{"compound": "Pd7PbP2", "space_group": "I4/mmm", "method": "MS-B86bl", "calculated energy band gap [eV]": 0.00}
{"compound": "Be₃CdMg₃S₇", "space_group": "No. 160", "method": "BEEF-vdW", "calculated energy band gap [eV]": 2.46}
{"compound": "Pb₂Se₃", "space_group": "No. 15", "method": "sX-LDA", "calculated energy band gap [eV]": 0.65}
{"compound": "RbCrSe₂", "space_group": "No. 166", "system": "up-down-up-down spin configuration", "method": "r²SCAN", "calculated energy band gap [eV]": 1.32}
{"compound": "Co₃Rh₅", "space_group": "No. 123", "method": "r2SCAN+rVV10", "calculated energy band gap [eV]": 0.00}
{"compound": "C2ZnN2", "space_group": "I-42d", "method": "HSE06+D3", "calculated energy band gap [eV]": 7.26}
{"compound": "ZnN6", "space_group": "C2", "system": "-2% biaxial strain in the (001) plane", "method": "DD-r2SCANH", "calculated energy band gap [eV]": 6.69}
{"compound": "BeMg₃S₂Se₂", "space_group": "No. 160", "system": "biaxially strained by -2.25% in the (101̄0) plane", "method": "HSE06", "calculated energy band gap [eV]": 3.52}
{"compound": "C₁₂H₁₀Cl₂ZnN₂O₄", "space_group": "No. 2", "method": "DD-r2SCANH", "calculated energy band gap [eV]": 5.28}
{"compound": "MnCoNbSi₂", "space_group": "No. 119", "method": "SOGGA", "remark": "not the ground state", "calculated energy band gap [eV]": 0.00}
{"compound": "Nb₂NiBi", "space_group": "No. 11", "method": "PBEsol", "calculated energy band gap [eV]": 0.00}
{"compound": "KTl₃I₄", "space_group": "No. 65", "method": "CAM-B3LYP", "calculated energy band gap [eV]": 5.23}
{"compound": "HfMo₂N₂", "space_group": "No. 71", "method": "PBEsol", "calculated energy band gap [eV]": 0.00}
{"compound": "ilmenite-type ZnSnO3", "space_group": "R-3", "experiment": "band gap = 3.7 eV (powder, optical absorption)", "method": "HSE06", "calculated energy band gap [eV]": 3.29}
{"compound": "HfIr₆Ge₆", "space_group": "No. 191", "method": "HSE06", "calculated energy band gap [eV]": 0.00}
{"compound": "Al4SiC4", "space_group": "P63mc", "system": "at 4.5 GPa", "experiment": "Al4SiC4 (hexagonal, P63mc) at ambient pressure: band gap = 2.4 eV (single crystal, UV-Vis-NIR transmittance)", "method": "HSE06", "calculated energy band gap [eV]": 1.96}
{"compound": "Pb₅SnS₅Se", "space_group": "No. 6", "system": "ε = +2% along [100], all other strain components zero", "method": "HSE06", "calculated energy band gap [eV]": 1.02}
{"compound": "β-PbO", "experiment": "band gap = 2.7 eV (orthorhombic, indirect)", "method": "HSE06", "calculated energy band gap [eV]": 2.95}
{"compound": "BaTa2Se2S4", "space_group": "Cm", "system": "at 0.5 GPa", "method": "GW (G₀W₀@PBEsol)", "calculated energy band gap [eV]": 1.92}
{"compound": "MoCu₃", "space_group": "No. 59", "method": "WC", "calculated energy band gap [eV]": 0.00}
{"compound": "calcite-type FeBO3", "space_group": "R-3c", "system": "+2% uniaxial strain along [0001]", "method": "HSE06", "calculated energy band gap [eV]": 3.49}
{"compound": "SrYMg₄Pt₂", "space_group": "No. 38", "system": "+2% [100] uniaxial strain", "method": "r2SCAN+SOC", "calculated energy band gap [eV]": 0.00}
{"compound": "Ga2TeSe", "space_group": "P63mc", "experiment": "GaTe0.5Se0.5 (alloy, monoclinic, C2/m): band gap = 1.8 eV (nanostructure, photoluminescence)", "method": "rev-vdW-DF2", "calculated energy band gap [eV]": 0.32}
{"compound": "Y₂NiO₄", "space_group": "No. 139", "method": "HISS", "calculated energy band gap [eV]": 3.43}